Simulation summary

[DFT (PBEsol)] K2H2SSe (Pm): E_form = -0.74 eV per atom
[r2SCAN meta-GGA] Zn2Y (P6/mmm, no. 191): E_form = -0.45 eV per atom [experimental value: Zn2Y (Imma): formation enthalpy = -143.8 kJ/mol (powder, 298 K, zinc vapour pressure by dew point)]